According to SevenNet-l3i5 (machine-learned potential), AgScOSe in P4/nmm has a V/N of 17.3 Å³ per atom.
According to MACE-MPA-0 (machine-learned potential), CoFe₅Mn₂ in Imm2 has a B_0 of 111 GPa.
According to TASK, BeCd4Se5 in I-4 has a calculated E_gap of 2.37 eV.
At the r2SCAN level, Al6Si5 in R-3c shows a m_h* (harmonic average over directions) of 0.363 m_e, a G_VRH of 50.60 GPa, a Young's modulus (Voigt–Reuss–Hill average) of 125.9 GPa, an elastic stiffness c11 of 148.0 GPa and an elastic stiffness c12 of 45.66 GPa.
According to HSEsol, Ca₃GeO₅ in P4̄3m ((001)-plane biaxial strain: -0.5%) has a calculated direct gap E_g,dir of 4.041 eV.
According to PBEsol, Al₅Ni₃IrRu in P1̄ (P1̄ ordering, 67% unlike pairs) has a polycrystalline P-wave velocity of 5.939 km/s, a polycrystalline shear wave velocity of 3.129 km/s and a Debye temperature from elastic constants of 438.3 K.
According to vdW-DF-cx, infinite-layer NiLaO₂ (at 10 GPa) has a density of states within about 0.2 eV of the Fermi energy of 0.313 states/eV per atom, an average band velocity magnitude at E_F of 4.818 10⁵ m/s and a max. atomic spin moment m_s of 0.000 μ_B.
At the r2SCAN level, TiSi in Cmmm shows a density of states within about 0.2 eV of the Fermi energy of 0.512 states/eV per atom and an average band velocity magnitude at E_F of 4.608 10⁵ m/s.
At the PET-OMat-S (machine-learned potential) level, Sn₄AuNi₂ in R3̄m (at 2.5 GPa) shows a V/N of 19.8 Å³ per atom.
According to PBEsol, ZrLaSbO₆ in P312 (remark: without LO-TO splitting) has a highest phonon wavenumber at q = 0 (without LO–TO splitting) of 641 1/cm.
At the r2SCAN level, Cu₃AgPd₂ in Fddd shows a V/N of 13.6 Å³ per atom.
According to PBEsol, ordered BaGeAs₀.₅P₁.₅ in C2 (uniaxial strain ∥ [001]: +1.6%, transverse dimensions constant) has a calculated E_gap of 0.23 eV.
At the SevenNet-l3i5 (machine-learned potential) level, Ir5Au in Cmmm (remark: without LO-TO splitting) shows a highest phonon wavenumber at q = 0 (without LO–TO splitting) of 156 1/cm.
According to revTPSS, Pb₃Mg₂Se₃S₂ in Imm2 (uniaxial strain ∥ [100]: -0.75%) has a calculated E_gap of 0.66 eV.
At the PET-OMat-S (machine-learned potential) level, URbO₃Cl in P2₁/m (uniaxial strain ∥ [100]: +2%) shows a V/N of 22.4 Å³ per atom. Experiment gives unstrained URbO3Cl (P21/m) a volume of 20.88 Å³/atom (296 K, diffraction).
At the r2SCAN+rVV10 level, GeBi₂Te₄ in R3̄m ((101̄0)-plane biaxial strain: +1%) shows a V/N of 33.0 Å³ per atom. In experiments on unstrained GeBi2Te4 (R-3m), the volume is 29.61 Å³/atom (diffraction).
At the r2SCAN level, MgSc2Rh in P4/mmm shows a density of states within about 0.2 eV of the Fermi energy of 0.697 states/eV per atom, a G_VRH of 29.74 GPa, a Young's modulus (Voigt–Reuss–Hill average) of 78.31 GPa, an elastic stiffness c11 of 115.7 GPa, an elastic stiffness c12 of 71.06 GPa and an elastic stiffness c13 of 60.15 GPa.
At the r2SCAN-L level, Co₂IrNb in Amm2 (remark: doubtful: it includes the strain energy of another functional's geometry) shows an E_f of -0.27 eV per atom.
According to MACE-MPA-0 (machine-learned potential), MgHg3S2Se2 in R3m (-1% biaxial strain in the (0001) plane) has a V/N of 27.7 Å³ per atom.
According to r2SCAN, RhCdF₆ in P3̄1c has an E_f of -2.01 eV per atom.
At the r2SCAN level, tetragonal TiCaO₃ perovskite ((001)-plane biaxial strain: -4.5%) shows a V/N of 10.6 Å³ per atom. Experiment gives unstrained TiCaO3 (I4/mcm) a volume of 11.76 Å³/atom (298 K, diffraction).
According to LC-ωPBE, 1:2 ordered perovskite Nb₂NiBa₃O₉ has a max. atomic spin moment m_s of 1.745 μ_B. In the lab, Nb2NiBa3O9 (P-3m1) shows an ordered moment of 1.81 μB (for Ni, 2 K, neutron powder diffraction).
According to LDA, PbSn₃Cu₂ in Pn3̄m (remark: doubtful: it includes the strain energy of another functional's geometry) has an E_f of 0.07 eV per atom.
According to PBEsol, AlGa₅As₄Sb₂ in P3m1 ((0001)-plane biaxial strain: -2.4%) has a strain energy per atom of 13.69 meV per atom and a mean in-plane stress σ_∥ (positive = tensile) of -3.740 GPa.